## SbNS₂F₆ (space group C2/m, No. 12)
HSE results
computed band gap: 3.47 eV

## MgGa₂Te₄ (space group I-42m, No. 121)
HSE results
computed band gap: 1.35 eV

## Ca₃UO₆ (space group R-3, No. 148)
HSE results
computed band gap: 4.16 eV

## Rb2PtI6 (space group I4/m)
r²SCAN+rVV10 results
computed band gap: 0.86 eV
expt.: Rb2PtI6 (Fm-3m): optical gap = 1.33 eV (powder)